{"compound": "ScN", "space_group": "Fm-3m", "system": "+1% uniaxial deformation along [111]", "method": "PBEsol", "volume [Å³ per atom]": 11.3, "experimental value": "unstrained ScN (Fm-3m): volume 10.94 Å³/atom (diffraction)"}
{"compound": "cubic BaTiO3", "system": "+1.5% (001) biaxial strain", "method": "rigid-ion Morse (force field)", "volume [Å³ per atom]": 13.0, "experimental value": "unstrained BaTiO3 (Pm-3m): volume 12.87 Å³/atom (diffraction)"}
{"compound": "LiNbO3", "space_group": "C2/m", "method": "WC", "volume [Å³ per atom]": 12.0, "experimental value": "LiNbO3 (R3c): volume 10.63 Å³/atom (293 K, diffraction)"}
{"compound": "LaMn2Ge2", "space_group": "I4/mmm", "method": "PBE", "volume [Å³ per atom]": 18.3}
{"compound": "SnCl4", "space_group": "P2/c", "system": "+1.6% (001) biaxial strain", "method": "SevenNet-l3i5+D3(BJ) (machine-learned potential)", "volume [Å³ per atom]": 27.9}
{"compound": "Pb6Sn2Se3Te5", "space_group": "Amm2", "method": "GFN1-xTB (tight binding)", "volume [Å³ per atom]": 27.3}
{"compound": "TiTaO4", "space_group": "I41md", "method": "PBE", "volume [Å³ per atom]": 11.5}
{"compound": "MgSiO3", "space_group": "C2/m", "method": "rigid-ion Morse (force field)", "volume [Å³ per atom]": 10.2, "experimental value": "MgSiO3 (Pbca): volume 10.41 Å³/atom (diffraction)"}
{"compound": "SnSi11", "space_group": "Cm", "system": "at 2 GPa", "method": "PBE", "volume [Å³ per atom]": 22.7}
{"compound": "Hg4ZnSe5", "space_group": "R3m", "system": "+1% uniaxial deformation along [0001]", "method": "PBE", "volume [Å³ per atom]": 29.7}
{"compound": "BiSbTe3", "space_group": "P2/m", "method": "PET-OMAD-S+D3(BJ) (machine-learned potential)", "volume [Å³ per atom]": 30.6}
{"compound": "MoSSe", "space_group": "P-3m1", "system": "P-3m1 ordering, 25% unlike pairs", "method": "PET-OMAD-S+D3(BJ) (machine-learned potential)", "volume [Å³ per atom]": 17.4}
{"compound": "Hf2WMoN4", "space_group": "C2/m", "system": "at 4.5 GPa", "method": "PET-OMAD-S (machine-learned potential)", "volume [Å³ per atom]": 10.6}
{"compound": "Re3SnS4Se4", "space_group": "Pmm2", "method": "vdW-DF-cx", "volume [Å³ per atom]": 20.5}
{"compound": "YScAl2N4", "space_group": "Cm", "method": "LDA", "volume [Å³ per atom]": 10.5}
{"compound": "CuCoNi2", "space_group": "F-43m", "method": "PBE", "volume [Å³ per atom]": 11.2}